DFT results

wurtzite cadmium(II) telluride in P6₃mc
functional: bond-order (force field)
average volume per atom: 34.1 A^3/atom
experimental value: CdTe (F-43m): volume 34.01 Å³/atom (diffraction)

Mg5PdAl in P4/mmm
functional: HSE06 hybrid DFT
average volume per atom: 20.6 A^3/atom

rhombohedral I₂SSr₂ in R3̄m
functional: vdW-DF-cx
average volume per atom: 36.3 A^3/atom

wurtz-stannite Ag₂CdS₄Si, -0.8% biaxial strain parallel to (010)
functional: r²SCAN+D4
average volume per atom: 21.8 A^3/atom

monoclinic Cd₂SnTe₄Tl₂ in C2/m
functional: HISS+SOC
average volume per atom: 33.7 A^3/atom

CaRu2Sb2 in I4/mmm
functional: r2SCAN meta-GGA
average volume per atom: 21.7 A^3/atom

orthorhombic Cu₂Mg₂O₅Zn in Imm2
functional: DFT (PBEsol)
average volume per atom: 11.6 A^3/atom

Ru3RhSn8 in P422, -1% biaxial strain in the (100) plane
functional: MACE-MPA-0 (machine-learned potential)
average volume per atom: 19.6 A^3/atom

cubic copper(I) arsenide in Pm3̄m
functional: DFT-LDA
average volume per atom: 22.1 A^3/atom
experimental value: Cu3As (P-3c1): volume 13.48 Å³/atom (diffraction)

Pd4Te3Se5 in P3m1
functional: r²SCAN+SOC
average volume per atom: 22.0 A^3/atom

tetragonal La₄PSn in P4/mmm
functional: r2SCAN meta-GGA
average volume per atom: 33.1 A^3/atom

monoclinic ordered In₀.₅Ga₀.₅As in Cm
functional: r²SCAN+rVV10
average volume per atom: 25.2 A^3/atom